Computed values

Task: estimate the DFT-HSE06 result for IrAlScO6 (space group P-31c).
Answer: theoretical smallest direct gap 1.79 eV

Task: estimate the r2SCAN+rVV10 result for Ca(NH3)(H5BN)2 (space group P21/c).
Answer: principal component of the electric field gradient at the calcium site 3.58 ×10²¹ V/m², asymmetry parameter η of the Ca EFG tensor 0.77, magnitude of CQ(Ca) 3.53 MHz and highest NQR transition frequency for Ca 0.709 MHz

Task: estimate the DFT-r2SCAN result for Ir3MnCa2Si4 (space group P-4m2).
Answer: V/N 17 Å3/atom

Q: What does r2SCAN+rVV10 give for Ba2Mg2Sb2O (space group P63/mmc)?
A: The average electron effective mass is 0.32 mₑ.

Q: What does r2SCAN+U+rVV10 give for Fe2KCl6 (space group P-1)?
A: The energy above the ground-state hull is 61 meV atom⁻¹ and the density is 2.58 g cm⁻³.

Task: estimate the DFT-r2SCAN result for Sr2Zn3Al (space group Fmmm).
Answer: density of states at the Fermi level 0.68 per eV per atom

Task: estimate the DFT-r2SCAN result for Al3Sr3Si2 (space group Cmcm).
Answer: density of states at the Fermi level 0.35 per eV per atom

Q: What does DFT-r2SCAN give for Co5YP3 (space group Cmcm)?
A: The Y 4d orbital occupancy per atom is 2.2, the EF-referenced center of mass of the occupied Y 4d partial DOS is -3.21 eV, the Co 3d orbital occupancy per atom is 7.9, the EF-referenced center of mass of the occupied Co 3d partial DOS is -2.30 eV, the P 3p orbital occupancy per atom is 3.7 and the EF-referenced center of mass of the occupied P 3p partial DOS is -5.42 eV.

Task: estimate the DFT-r2SCAN result for SnIn2Mg3 (space group Cmmm).
Answer: ΔHf -0.1 eV/atom

Q: What does DFT-r2SCAN give for Sr2AuF6 (space group Cmce)?
A: The shortest Au–F distance is 2.11 Å and the shortest Sr–F distance is 2.48 Å.

Task: estimate the DFT-r2SCAN result for Na2Cu7O14Se4Cl4 (space group P-1).
Answer: hole eff. mass (6° from a) 6.5 mₑ, effective hole mass 14° away from the [111] direction 9.1 mₑ and [01−1] hole mass 27 mₑ

Q: What does DFT-HSE06 give for SrAgRu2O8 (space group C2/m)?
A: The theoretical bandgap Eg for a single spin orientation is 2.23 eV.

Q: What does DFT-r2SCAN give for lacunar spinel V4GaS8 (space group F-43m)?
A: The unscreened Drude plasma frequency ħω_p is 1.00 eV, the lowest volume plasmon energy Ep is 21.64 eV, the solar absorptance of an opaque sample is 65 %, the visible light transmittance of a 10 nm film is 44 % and the avg. Im ε_inter for λ from 800 to 2500 nm is 4.3.

Q: What does DFT-r2SCAN give for RuMn3Ti4 (space group Pmmm)?
A: The volume-normalised absorption cross-section of a small spherical particle in water over 400–700 nm is 11 μm²/μm³ and the volume-normalised absorption cross-section of a small spherical particle in water over 700–1350 nm is 5.4 μm²/μm³.

Task: estimate the DFT-r2SCAN result for Zn10Ag2Y (space group Fmmm).
Answer: interband contribution to ε2 at 0.5 eV 111, interband contribution to ε2 at 0.75 eV 76, interband contribution to ε2 at 1 eV 45, interband contribution to ε2 at 1.25 eV 31, interband contribution to ε2 at 1.5 eV 23 and interband contribution to ε2 at 2 eV 18

Task: estimate the DFT-r2SCAN result for InAg2Ca3 (space group P4/mmm).
Answer: real part of the dielectric function at 633 nm -6.7 and imaginary part of the dielectric constant at a wavelength of 633 nm 6.7

Q: What does DFT-r2SCAN give for GaMn2C (space group R-3m)?
A: The real part of the dielectric function at 633 nm is 5.2 and the imaginary part of the dielectric constant at a wavelength of 633 nm is 29.

Q: What does r2SCAN+U give for InScMnF6 (space group P312)?
A: The shear modulus G is 10.4 GPa, the elastic modulus (E) is 28.2 GPa, the negative ratio of transverse to axial strain is 0.36, the density is 3.48 g cm⁻³, the hydrostatic bulk modulus is 26.2 GPa and the universal anisotropy factor AU is 1.5.

Task: estimate the GW (G₀W₀@r2SCAN) result for orthorhombic perovskite PbSrO3.
Answer: theoretical electronic band gap 1.6 eV
Experimentally, it has a band gap of 1.76 eV (optical).

Q: What does DFT-r2SCAN give for Ti6Sb2N (space group P-3m1)?
A: The ΔHf is -0.8 eV/atom.

Task: estimate the DFT-r2SCAN result for InV2C (space group P6_3/mmc).
Answer: principal component of the electric field gradient at the vanadium site 1.30 ×10²¹ V/m², asymmetry parameter η of the V EFG tensor 0.00, magnitude of CQ(V) 1.64 MHz, highest NQR transition frequency for V 0.351 MHz, principal component of the electric field gradient at the indium site -19.8 ×10²¹ V/m² and asymmetry parameter η of the In EFG tensor 0.00

Task: estimate the DFT-r2SCAN result for AlNiTh (space group P-62m).
Answer: ρ × λ (worst axis) 46.4 ×10⁻¹⁶ Ω m²

Task: estimate the DFT-r2SCAN result for Sc2MnSi3 (space group P63/mmc).
Answer: interband contribution to ε2 at 3 eV 17 and interband contribution to ε2 at 5 eV 13

Q: What does r2SCAN+U give for UKRb2Cl6 (space group C2/m)?
A: The average electron effective mass is 0.55 mₑ.